Calculated properties

According to PBE, AlGa2BN4 (Amm2) has a mean electron effective mass of 0.26 m_e. According to PW91, TaPO5 (P4/nmm) has a formation energy of -2.61 eV/atom. At the PBEsol level, neutral antisite As on the Ga sublattice (As_Ga) in Ga2AlAs3 (Cm) (30-atom supercell at -1% equibiaxial strain parallel to (001), pure elements as reservoirs) (remark: doubtful) shows a formation energy of 2.06 eV. At the r2SCAN level, the FeB-type TiSi(010) surface (Pnma) (t_film = 10.9 Å) shows a theoretical band gap of 0.00 eV. When bulk TiSi (Pnma) is measured, the band gap is 0 eV (metallic, no gap). According to SCAN, a sheet of ordered GaTe0.5Se0.5 (P63mc) (3 layers thick) (remark: doubtful) has a mean electron effective mass of 0.16 m_e. According to PBE+D3(BJ), a sheet of MoSSe (Pm) (2 layers) has a mean distance to the nearest neighbour of 2.443 Å, a height between the outermost atoms of 9.561 Å and a mean spacing of the layers of 6.186 Å. At the revPBE level, the Cs2SnCl6(111) surface (Fm-3m) (t_film = 17.3 Å) shows an ionization energy of 6.67 eV. At the PBEsol level, a (110) film of AuCu (thickness ~10 Å, Ir replacing the outermost Au atoms) (remark: doubtful) shows a height between the outermost atoms of 7.958 Å. According to r2SCAN, the TiO2-II(001) surface (Pbcn) (t_film = 9.8 Å) has an ionization energy of 7.28 eV. In experiments on TiO2 (P42/mnm), the ionisation energy is 7.36 eV (single crystal, (001) face, photoelectron spectroscopy). According to PBEsol, Ga at the Ge position (Ga_Ge) (site 2 of 2) in ordered Hf0.5Zr0.5GeO4 (I-4) (1 of 4 replaced) has a substitution energy of 1.63 eV. At the PBEsol level, the hcp Y(0001) surface (P63/mmc) (t_film = 11.1 Å) shows a work function of 3.32 eV. As measured, Y (hcp, P63/mmc) has a work function of 3.1 eV (polycrystal). At the PBEsol level, ordered Mg0.25Hg0.25Cd0.5Te (I-4) shows a longitudinal speed of sound in a polycrystal of 3.138 km/s, a transverse speed of sound in a polycrystal of 1.508 km/s and an elastic Debye temperature of 155.7 K. At the PET-OMAD-S (machine-learned potential) level, PtPdSi2 (Pmc21) shows a shear modulus (Hill average) of 59.72 GPa and a Young's modulus (Hill average) of 160.4 GPa. According to PET-OMAD-S (machine-learned potential), the Mg2Sn2As3(11-20) surface (R3m) (t_film = 6.1 Å) has a surface energy of 0.55 J/m2. According to RPBE, Mg2ZnPAs (P3m1) has a theoretical widest gap near the Fermi level of 0.731 eV and a theoretical gap between filled and empty levels of 0.731 eV. According to PBEsol, PtCuAl4 (R-3m) has a lattice constant a of 4.115 Å, a lattice constant c of 20.25 Å, a density of 6.150 g/cm³, a mean distance to the nearest neighbour of 2.500 Å and a shortest distance between two atoms of 2.481 Å. According to PBE, zircon GdVO4 has a net magnetic moment of 1.17 μB/atom. At the PBE level, the BaCuGaP2(100) surface (I-4m2) (t_film = 4.0 Å) shows an ionization energy of 3.84 eV. At the r2SCAN level, the Hf2ZrCN(11-20) surface (R3m) (t_film = 6.5 Å) shows a density of states within about 0.2 eV of the Fermi level of 0.756 states/eV per atom. At the PBE level, a sheet of MoSeTe shows a mean electron effective mass of 0.62 m_e. According to PBE, Tl3VS4 (I-43m) has a theoretical widest gap near the Fermi level of 1.889 eV and a theoretical gap between filled and empty levels of 1.889 eV. When Tl3VS4 (I-43m) is measured, the band gap is 1.76 eV (cubic, photoconductivity). According to PBEsol, the (11-20) surface of NbMoN2 (P-6m2) (8.7 Å film) has a mean distance to the nearest neighbour of 2.100 Å, a distance between the film's outermost nuclei of 7.135 Å and a shortest distance between two atoms of 2.004 Å. At the MACE-MPA-0+D3(BJ) (machine-learned potential) level, GaLuIn2O6 (R3) shows an elastic constant C44 of 70.01 GPa, a highest zone-centre vibration of the computed cell of 621.7 cm⁻¹, an energy of mixing from GaIn3O6 and GaLu3O6 in the R3 structure of 2.420 meV/atom, a Poisson's ratio (Hill average) of 0.319, a longitudinal speed of sound in a polycrystal of 5.830 km/s and a transverse speed of sound in a polycrystal of 3.008 km/s. According to PBE, a neutral Zn-site vacancy (V_Zn) in B3 ZnO (32-atom simulation cell, Zn-rich chemical potentials) (remark: doubtful: it includes the strain energy of another functional's geometry) has a formation energy of 5.15 eV. At the PBE level, the (11-20) surface of SiGe (R-3m) (7.9 Å film, hydrogen-capped) shows an ionization energy of 4.64 eV. According to PBE, the MgHg2(110) surface (I4/mmm) (t_film = 13.8 Å) has a mean distance to the nearest neighbour of 2.977 Å, a distance between the film's outermost nuclei of 11.44 Å and a shortest distance between two atoms of 2.965 Å. At the PBE+D3(BJ) level, a neutral Se-site vacancy (V_Se) (site 4 of 4) in ordered Ta0.5Nb0.5WSe4 (P-6m2) (supercell of 36 atoms) shows a mean outward shift of the defect site's first shell of neighbours of 0.058 Å and a largest shift of a host atom of 0.058 Å. According to r2SCAN, Si3C (R3m) has a volume of 14.7 Å³/atom. At the r2SCAN level, the WGeSi(010) surface (Cmcm) (t_film = 8.1 Å) shows a work function of 4.40 eV. According to PBEsol, ordered In0.75Ga0.25N (C2/m) has a mean distance from Ga to its 6 nearest neighbours of 2.198 Å. At the r2SCAN level, ordered Ba0.5Ca0.5ZrO3 (I-42m) shows a volume of 14.0 Å³/atom. According to PET-MAD-S 1.6 (machine-learned potential), Nb2WMo2 (C2/m) has a formation energy of -0.04 eV/atom.